Calculated properties

| Crystal | Symmetry | Case | Theory | Remark | Result | lab value |
|---|---|---|---|---|---|---|
| cubic diamond (carbon) | - | (111) surface plane, d_slab = 4.1 Å, hydrogen termination | r2SCAN meta-GGA | doubtful: it includes the strain energy of another functional's geometry | surface formation energy with respect to the bulk and H2 molecules -0.935 J m⁻² | - |
| ordered Ga0.5Al0.5P | P3m1, trigonal | - | DFT (PBEsol) | - | lattice parameter a 3.849 Å; unit-cell parameter c 6.329 Å | - |
| AsCuH2O4 | Pna21, orthorhombic | neutral missing hydrogen atom (v_H) (site 2 of 2), supercell size: 32 atoms | DFT (PBE) | - | average nearest-neighbor outward relaxation at the defect site 0.031 Å; largest atomic shift in the host crystal 0.599 Å | - |
| ordered WS1.5Se0.5 | Pmc21, orthorhombic | atomically thin sheet, 1-layer slab | PBE+D3(BJ) | - | cleaving energy 0.56 J m⁻² | - |
| CrSBr | Pmmn | sheet, 2 layers | HSE06 hybrid DFT | - | calculated bandgap 1.83 eV | CrSBr (Pmmn): optical gap 1.33 eV (film, 2 layers, 4 K, micro-photoluminescence) |
| AsAuO4 | C2/c, monoclinic | neutral lithium interstitial (Li_i), supercell size: 36 atoms, reference: pure elements | vdW-DF | doubtful: it includes the strain energy of another functional's geometry | defect formation enthalpy ΔH_f -3.08 eV | - |
| tantalum niobium tungsten selenide TaNbW2Se8 | Pmm2, orthorhombic | arsenic atom occupying a selenium lattice site (As_Se) (site 3 of 4), on 1 of 16 sublattice sites | MACE-MPA-0 (machine-learned potential) | doubtful: it includes the strain energy of another functional's geometry | substitution energy 1.42 eV | - |
| Fe2CoAg intermetallic | Pmmm, orthorhombic | - | DFT (PBEsol) | doubtful: it includes the strain energy of another functional's geometry | E_form 0.28 eV per atom | - |
| zinc-blende gallium bismuthide | - | - | WC | - | mean density of states in a window of roughly ±0.4 eV centred on E_F 0.158 states/eV per atom | - |
| (0001) alpha-quartz silica surface | P3121, trigonal | slab thickness = 5.5 Å | PBEsol+D3(BJ) | - | ionization energy 8.34 eV | SiO2 (amorphous): ionisation energy 9.4 eV |
| Hf2ZrTiO8 | Pmmm | - | r2SCAN meta-GGA | - | volume per atom 12.1 Å3/atom | - |
| Ti4VCN4 | Immm | (001) surface, 22.3 Å film | DFT (PBEsol) | - | mean density of states in a window of roughly ±0.2 eV centred on E_F 0.434 states/eV per atom | - |